Computed values

Within GGA-PBEsol, Ca4AsSbO (space group I4mm, no. 107) is found to have a volume of 23.7 A^3/atom. TiRhAg (space group C2/c) was studied in SG4, where its volume equals 15.2 A^3/atom. cinnabar-phase cadmium telluride (+1% uniaxial strain along [1-100]) was studied in HSE, where its volume equals 31.5 A^3/atom. Experimentally, unstrained CdTe (F-43m) has a volume of 34.01 Å³/atom (diffraction). CuCo2Al3 (space group P4/mmm, no. 123) was studied in HISS, where its volume equals 11.6 A^3/atom. YLu2F3Br6 (space group C2/m, no. 12) (+0.5% uniaxial strain along [001]) was studied in r²SCAN+D3(BJ), where its volume equals 27.7 A^3/atom. Within vdW-DF2, Ti2CSn (space group R-3m, no. 166) is found to have a volume of 16.3 A^3/atom. Within HSE, Ca2AgCd (space group P4/mmm, no. 123) is found to have a volume of 27.6 A^3/atom. Within GGA-PBEsol, CsK2Br3 (space group Immm, no. 71) (at 2 GPa) is found to have a volume of 35.1 A^3/atom. In4PAs2Sb (space group P-42m, no. 111) was studied in PET-OMAD-S (machine-learned potential), where its volume equals 29.0 A^3/atom. BaAu4Sb (space group F-43m, no. 216) was studied in PET-OMat-S (machine-learned potential), where its volume equals 23.3 A^3/atom. Within GAM, Rh3Ir (space group Pm-3m, no. 221) is found to have a volume of 14.2 A^3/atom. LuPdCuSn (space group F-43m, no. 216) was studied in r²SCAN+SOC, where its volume equals 17.9 A^3/atom. InAl2Sb3 (space group I-4m2, no. 119) was studied in PET-OMAD-S (machine-learned potential), where its volume equals 30.8 A^3/atom. Within r²SCAN+D3(BJ), Sc2HfN2 (space group R-3m, no. 166) is found to have a volume of 14.0 A^3/atom. Na2CdPbS2Se2 (space group Fmm2, no. 42) was studied in HSE, where its volume equals 29.7 A^3/atom. Zr2AuZn (space group P4/mmm, no. 123) was studied in TPSS, where its volume equals 18.8 A^3/atom. Sc4AsSb2Bi (space group P2/m) (-3.6% biaxial strain in the (001) plane) was studied in r²SCAN, where its volume equals 23.6 A^3/atom. D1a WNi4 (-1.2% uniaxial strain along [110]) was studied in GGA-PBEsol, where its volume equals 11.2 A^3/atom. Experiment gives unstrained WNi4 (I4/m) a volume of 11.67 Å³/atom (diffraction). PbMg2ZnSe4 (space group Pm) was studied in r²SCAN, where its volume equals 27.3 A^3/atom. Within PET-OMat-S (machine-learned potential), InGaY4N6 (space group Cm, no. 8) is found to have a volume of 16.1 A^3/atom. Within GGA-PBEsol, PdPt3Ge4 (space group Pm, no. 6) is found to have a volume of 16.1 A^3/atom. Hf5TiS6 (space group P-62m) was studied in r²SCAN, where its volume equals 16.8 A^3/atom. D03 Fe3Ga (space group Fm-3m, no. 225) was studied in GGA-PBEsol, where its volume equals 11.4 A^3/atom. Measurements on Fe3Ga (Pm-3m) find a volume of 12.67 Å³/atom (diffraction). Within HSE, RbPBr6 (space group C2/m, no. 12) (+1.5% biaxial strain in the (001) plane) is found to have a volume of 38.4 A^3/atom. Within GGA-PBEsol, CaPtSn (space group P4/nmm, no. 129) is found to have a volume of 23.8 A^3/atom. Within HSE, lead(IV) sulfide (space group P42/mnm, no. 136) is found to have a volume of 26.5 A^3/atom. LaBiAl2O6 (space group Imm2, no. 44) was studied in r²SCAN, where its volume equals 11.0 A^3/atom. VMoSi3Ge (space group Cm, no. 8) (+4.5% biaxial strain in the (100) plane) was studied in r²SCAN, where its volume equals 14.4 A^3/atom. 1T-niobium ditelluride was studied in r²SCAN+D3(BJ), where its volume equals 26.9 A^3/atom. Experiment gives NbTe2 (C2/m) a volume of 26.20 Å³/atom (diffraction). Within rev-vdW-DF2, Ga2AlN3 (space group P-3m1, no. 164) is found to have a volume of 9.3 A^3/atom. Within MACE-MPA-0 (machine-learned potential), W4AlC2As (space group P-6m2) is found to have a volume of 13.1 A^3/atom. Within revTPSS, Hf2Ti2CN3 (space group P4mm, no. 99) is found to have a volume of 10.8 A^3/atom.